* scheelite-type yttrium vanadate: r²SCAN shear modulus 64.4 GPa, Young's modulus 170 GPa, negative ratio of transverse to axial strain 0.32, density 4.78 g/cm3, bulk modulus 155 GPa, universal anisotropy 0.38; vs expt.: bulk modulus 138 GPa (powder, high-pressure XRD); YVO4 (I41/amd): Young's modulus 133 GPa, Poisson's ratio 0.33 (single crystal, Nd-doped), density 4.22 g/cm³ (298 K)
* Hf2MoCr3 (space group R-3m, rhombohedral): r²SCAN ρλ along the worst axis 26.0 ×10⁻¹⁶ Ω m²
* C7H16ClNO4 (space group P21, monoclinic): r2SCAN+rVV10 conduction-band effective mass along a 0.90 m₀, electron mass parallel to the b-axis 1.7 m₀, effective electron mass along c* 31 m₀
* Rb2MnFeSe4 (space group Fddd, orthorhombic): r2SCAN+rVV10 volume per atom 29.3 Å^3/atom
* Rb2Cd2Se2S (space group C2/m, monoclinic): r2SCAN+rVV10 electron mass 14° off the ab-plane normal 0.31 m₀, electron mass transverse to that direction 0.23 m₀
* SrAuIn2Ge (space group I4mm, tetragonal): r²SCAN volume per atom 24.7 Å^3/atom
* YSc2RhIn3Ge2 (space group Amm2): r²SCAN formation enthalpy -0.73 eV per atom
* Mn2ZrF8 (space group C2/m, monoclinic): r2SCAN+U average QTAIM atomic volume of Mn 10.3 Å^3, average QTAIM atomic volume of Zr 9.8 Å^3, average QTAIM atomic volume of F 14.4 Å^3
* Hf3Au4Sn4 (space group I-42m, tetragonal), recoil-free γ-ray resonance absorption by tin-119: r²SCAN average isomer shift relative to CaSnO3 or SnO2 1.66 mm/s
* La6Ir2PtAu3 (space group C2/m, monoclinic): r²SCAN ε2^inter(0.5 eV) 46, ε2^inter(0.75 eV) 19, ε2^inter(1 eV) 22, ε2^inter(1.25 eV) 28, ε2^inter(1.5 eV) 33, ε2^inter(2 eV) 13
* InV9S12 (space group R-3, rhombohedral): r²SCAN conduction-band effective mass parallel to the ab plane 6.3 m₀, electron effective mass along c 6.3 m₀
* MgNiRuSi (space group F-43m, cubic): r²SCAN 3d-projected electron count per Ni site in the occupied bands 9.0, occupied Ni 3d band center relative to the Fermi level -2.56 eV, 4d-projected electron count per Ru site in the occupied bands 7.9, occupied Ru 4d band center relative to the Fermi level -2.89 eV, 3p-projected electron count per Si site in the occupied bands 3.1, occupied Si 3p band center relative to the Fermi level -4.90 eV
* MgRuSn2 (space group Cmcm, orthorhombic): r²SCAN Ru–Sn nearest-neighbor distance 2.71 angstrom, Mg–Ru nearest-neighbor distance 2.88 angstrom
* Ti3NiGa2 (space group P4/mmm, tetragonal): r²SCAN average QTAIM atomic volume of Ti 11.3 Å^3, average QTAIM atomic volume of Ni 16.6 Å^3, average QTAIM atomic volume of Ga 19.0 Å^3
* NaSr2ReO6 (space group P21/c, monoclinic): r²SCAN Bader partial charge averaged over Na sites 0.87 e, Bader partial charge averaged over Sr sites 1.65 e, Bader partial charge averaged over Re sites 3.11 e, Bader partial charge averaged over O sites -1.21 e
* V14CrIr (space group Cmmm, orthorhombic): r²SCAN Fermi-level DOS projected onto V 3d orbitals (per eV per V atom) 1.08, Fermi-level DOS projected onto Cr 3d orbitals (per eV per Cr atom) 0.86, Fermi-level DOS projected onto Ir 5d orbitals (per eV per Ir atom) 0.22
* Ni2CuSn (space group Pmmn, orthorhombic): r²SCAN computed Eg (with SOC) 0.00 eV
* C16H14Cl2Cu2N2O2 (space group P21/c, monoclinic): r2SCAN+rVV10 shear modulus 7.9 GPa, Young's modulus 20.8 GPa, negative ratio of transverse to axial strain 0.31, density 1.95 g/cm3, bulk modulus 17.6 GPa, universal anisotropy 1.7
* Sc2TiPd5 (space group Pbam, orthorhombic): r²SCAN electronic density of states at the Fermi level N(EF) 0.65 per eV per atom
* CsAmS2 (space group R-3m): r2SCAN+rVV10 μ_0M_s 0.58 T, DOS spin polarization at EF 100 %
* germanium diphosphide (GeP2) (space group Pbam, orthorhombic): r2SCAN+rVV10 4s-projected electron count per Ge site in the occupied bands 1.3, Ge 4s-band center vs. VBM (occupied states) -9.46 eV, 4p-projected electron count per Ge site in the occupied bands 2.5, 3p-projected electron count per P site in the occupied bands 3.4, P 3p-band center vs. VBM (occupied states) -3.41 eV
* YNi3Cu9 (space group C2/m, monoclinic): r²SCAN ε2^inter(0.5 eV) 104, ε2^inter(0.75 eV) 61, ε2^inter(1 eV) 37, ε2^inter(1.25 eV) 28, ε2^inter(1.5 eV) 25, ε2^inter(2 eV) 19
* Sr2LaRuO6 (space group P21/c, monoclinic): r²SCAN 5d-projected electron count per La site in the occupied bands 1.3, La 5d-band center vs. VBM (occupied states) -2.82 eV, 4f-projected electron count per La site in the occupied bands 0.3, La 4f-band center vs. VBM (occupied states) -1.82 eV, 4d-projected electron count per Ru site in the occupied bands 5.5, Ru 4d-band center vs. VBM (occupied states) -3.98 eV
* Ca4CuZn3 (space group Pmm2, orthorhombic): r²SCAN ρλ along the worst axis 23.8 ×10⁻¹⁶ Ω m²